DFT results

compound  symmetry  case  method  result  expt.
anti-ReO3 copper nitride  -  -  revPBE  highest phonon at Γ with LO-TO splitting 614 cm⁻¹; LO phonon at Γ 614 cm⁻¹  -
cubic iron(II) oxide  Fm-3m  -  DFT-LDA  formation energy -0.96 eV/atom  formation enthalpy = -271 kJ/mol (cubic)
rhombohedral ClF6Na3Sn2  R-3c  -  vdW-DF-cx  lattice constant a 5.773 Å; lattice constant c 43.164 Å  a = 5.741, c = 43.503 Å (296 K, X-ray diffraction)
rhombohedral CuSiO3·H2O  R-3  -  LAK  elastic constant C33 176 GPa; elastic constant C44 44.8 GPa; elastic constant C66 39.9 GPa  -
rhombohedral boron carbide  -  -  B3LYP  isotropic shear modulus 198 GPa; isotropic Young's modulus 460 GPa; isotropic Poisson's ratio 0.165; elastic constant C11 523 GPa; elastic constant C12 97.5 GPa; elastic constant C13 67.1 GPa  shear modulus = 200 GPa (300 K, value depends on density), Young's modulus = 450 GPa (rhombohedral, 293 K), Poisson's ratio = 0.21
α-Hg3K2S8Sn2  -  -  DFT (PBEsol)  lattice constant a 19.585 Å; lattice constant b 9.868 Å; lattice constant c 8.511 Å  a = 19.563, b = 9.853, c = 8.467 Å (single crystal, single-crystal X-ray diffraction, on the paper's own axes)
cubic rubidium borohydride  F-43m  -  MS2  volume 13.8 Å³/atom  -
rhombohedral cuprous chromite  R-3m  -  BLYP  bulk modulus 142 GPa  bulk modulus = 156.7 GPa (powder, high-pressure X-ray diffraction)
orthorhombic neodymium gallate  Pnma  -  RPBE  formation energy -2.42 eV/atom  -
orthorhombic strontium tetraborate  Pmn21  -  B3LYP  calculated least direct gap 9.75 eV  -
Heusler Cu2NiSn  -  -  MACE-MPA-0 (a learned potential that was trained on PBE), at its own relaxed structure and not DFT's  volume 13.9 Å³/atom  volume = 13.26 Å³/atom (diffraction)
Sr2YbNbO6  P21/c  -  r2SCAN+D3  lattice constant a 5.770 Å; lattice constant b 5.815 Å; lattice constant c 9.982 Å; cell angle β 125.10 degrees  a = 5.79, b = 5.817 Å (295 K, neutron powder diffraction, on the paper's own axes)
cubic Cu3Pt  Pm-3m  -  HSE06+D3  volume 12.1 Å³/atom  -
hexagonal Laves phase CaMg2  -  -  BLYP  formation energy -0.14 eV/atom  formation enthalpy = -42 kJ/mol (C14 Laves)
chalcopyrite silver aluminum telluride  -  -  LAK  volume 32.5 Å³/atom  volume = 29.31 Å³/atom (diffraction)
orthorhombic RbSb  P212121  -  AM05  lattice constant a 7.271 Å; lattice constant b 7.432 Å; lattice constant c 12.907 Å  a = 7.197, b = 7.315, c = 12.815 Å (diffraction, on the paper's own axes)
rock-salt CaSe  Fm-3m  -  PBE0  static dielectric constant 11.0  static permittivity = 7.8
CsCl-type OsTi  -  -  rev-vdW-DF2  formation energy -0.72 eV/atom  -
half-Heusler hafnium nickel tin  F-43m  -  optB86b-vdW  lattice constant a 6.069 Å  a = 6.084 Å (diffraction)
wurtzite cadmium selenide  -  on the r2SCAN+D4 structure  r2SCAN meta-GGA  electronic permittivity 6.37  electronic permittivity = 6
tetragonal titanium beryllide  I4/mmm  -  DFT (PBE)  lattice constant a 7.322 Å; lattice constant c 4.155 Å  a = 7.36, c = 4.195 Å (ThMn12 type)
Na2Ta4O11  R-3c  on the r2SCAN structure  QSGW with the vertex  calculated least direct gap 6.42 eV  smallest direct gap = 4.5 eV (powder, UV-vis diffuse reflectance)
Dy2S3  Pnma  -  r2SCAN+D3  volume 21.1 Å³/atom  volume = 21.40 Å³/atom (diffraction)
CsErZnTe3  Cmcm  -  PBE+D3  lattice constant a 4.334 Å; lattice constant b 16.724 Å; lattice constant c 11.472 Å  a = 4.36, b = 16.706, c = 11.534 Å (153 K, diffraction, on the paper's own axes)